Within HSE06+D3, X2-Y$_{2}$SiO$_{5}$ is found to have a computed lowest direct bandgap of 6.65 eV. Measurements on Y2SiO5 (C2/c) find an optical gap of 6.69 eV (8 K).
cubic perovskite CsCaCl$_{3}$ was studied in HSEsol, where its computed lowest direct bandgap equals 6.90 eV.
Nb3Br8 in R-3m was studied in r2SCAN0, where its computed lowest direct bandgap equals 2.21 eV. Measurements on it find an optical gap of 0.37 eV (layer-dimerized low-temperature phase, single crystal, FTIR transmission spectroscopy).
Within DD-r2SCANH with spin-orbit coupling, PtSe2 in P-3m1 (on the r2SCAN structure) is found to have a computed lowest direct bandgap of 1.12 eV.
sodalite-type Ca$_{4}$Al$_{6}$WO$_{16}$ in No. 217 was studied in HSE06, where its computed lowest direct bandgap equals 5.54 eV.
Within r2SCANh, CsInTe$_{2}$ (cesium indium telluride) in No. 15 is found to have a computed lowest direct bandgap of 2.41 eV.
hexagonal perovskite Ba$_{5}$Nb$_{4}$O$_{15}$ (on the r2SCAN structure) was studied in G0W0 from r2SCAN, plus r2SCAN's shift by spin-orbit coupling, where its computed lowest direct bandgap equals 4.49 eV. Measurements on Ba5Nb4O15 (P-3m1) find a smallest direct gap of 3.9 eV (powder, diffuse reflectance).
Within PBE, Cs$_{2}$TeI$_{6}$ in No. 225 is found to have a computed lowest direct bandgap of 1.72 eV.
paraelectric SbSI (on the r2SCAN+rVV10 structure) was studied in HISS, where its computed lowest direct bandgap equals 2.66 eV. In experiments on it, the smallest direct gap is 1.88 eV (paraelectric, along c, 298 K, E parallel to c, absorption edge).
ErAG (Er$_{3}$Al$_{5}$O$_{12}$) was studied in HSEsol (remark: 4f levels left out), where its computed lowest direct bandgap equals 6.37 eV.
Within HSE06, La$_{3}$LuSe$_{6}$ (lanthanum lutetium selenide) in No. 58 (on the r2SCAN+rVV10 structure) is found to have a computed lowest direct bandgap of 1.00 eV. Experimentally, it has a band gap of 1.26 eV (powder, diffuse reflectance).
alpha-BiTaO$_{4}$ was studied in LDA, where its computed lowest direct bandgap equals 3.11 eV. When BiTaO4 (P-1) is measured, the band gap is 3.06 eV (powder, UV-vis diffuse reflectance).
tetragonal SrWO$_{4}$ was studied in HSE06, where its computed lowest direct bandgap equals 6.18 eV.
Within HSE06, rock-salt RbF in Fm-3m (on the r2SCAN structure) is found to have a computed lowest direct bandgap of 7.78 eV. Measurements on it find a band gap of 10.4 eV.
Within r2SCAN0, Cr$_{2}$N (chromium nitride) in No. 162 is found to have a computed lowest direct bandgap of 0.84 eV.
Within HSEsol, orthorhombic LaGaO$_{3}$ in No. 62 is found to have a computed lowest direct bandgap of 5.75 eV. In experiments on it, the band gap is 4.4 eV.
NbBr$_{5}$ (niobium bromide) in No. 2 was studied in PBE0, where its computed lowest direct bandgap equals 3.47 eV.
rutile FeF$_{2}$ in No. 136 was studied in PBE0, where its computed lowest direct bandgap equals 4.59 eV.
Within vdW-DF2, rutile ZnF2 in P42/mnm is found to have a computed lowest direct bandgap of 3.35 eV. In experiments on it, the band gap is 7.0 eV.
V4O7 in P-1 was studied in HSEsol, where its computed lowest direct bandgap equals 1.99 eV. Experiment gives V4O7 (P-1) a band gap of 0.15 eV.
Within HSE06, cotunnite-type SnCl$_{2}$ in No. 62 (on the r2SCAN+rVV10 structure) is found to have a computed lowest direct bandgap of 4.16 eV. Experiment gives it a band gap of 3.9 eV (300 K, diffuse reflectance).
Within r2SCAN+rVV10, corrected for spin-orbit coupling, Ba5In4Te4S7 in Imm2 is found to have a computed lowest direct bandgap of 1.60 eV. When it is measured, the band gap is 2.13 eV (optical absorption edge).
Within PBE0, Ti$_{3}$O$_{5}$(OH)$_{2}$ in No. 12 (on the r2SCAN+rVV10 structure) is found to have a computed lowest direct bandgap of 5.60 eV. When Ti3O5(OH)2 (layered trititanate, C2/m) is measured, the band gap is 3.65 eV (nanostructure, UV-vis diffuse reflectance).
Within r2SCAN+D3, Rb$_{2}$Zn$_{3}$(SeO$_{3}$)$_{4}$ in No. 14 is found to have a computed lowest direct bandgap of 4.61 eV.
Within PBE0, Na$_{2}$In$_{2}$SiS$_{6}$ in No. 9 (on the r2SCAN structure) is found to have a computed lowest direct bandgap of 4.16 eV. When it is measured, the band gap is 3.27 eV (monoclinic).
Y$_{2}$Mo$_{4}$O$_{15}$ (yttrium molybdenum oxide) in No. 14 was studied in r2SCAN+rVV10, where its computed lowest direct bandgap equals 3.80 eV.
Within r2SCAN, TaCl4 in C2/m is found to have a computed lowest direct bandgap of 1.47 eV.
Within r2SCANh, elpasolite Cs$_{2}$AgBiCl$_{6}$ is found to have a computed lowest direct bandgap of 3.86 eV.
Within HSE06, NaBO$_{2}$ in No. 167 is found to have a computed lowest direct bandgap of 5.91 eV.
bismuthinite (Bi$_{2}$S$_{3}$) in No. 62 was studied in HSEsol, where its computed lowest direct bandgap equals 1.98 eV. When Bi2S3 (Pnma) is measured, the smallest direct gap is 1.7 eV (electrodeposited film).
Ba3GeS5 in Pnma was studied in PBEsol, where its computed lowest direct bandgap equals 2.12 eV. Experiment gives Ba3GeS5 (Pnma) a band gap of 3.0 eV (orthorhombic, single crystal).
Within CAM-B3LYP, NbI$_{5}$ (niobium iodide) in No. 2 (on the r2SCAN+rVV10 structure) is found to have a computed lowest direct bandgap of 3.87 eV.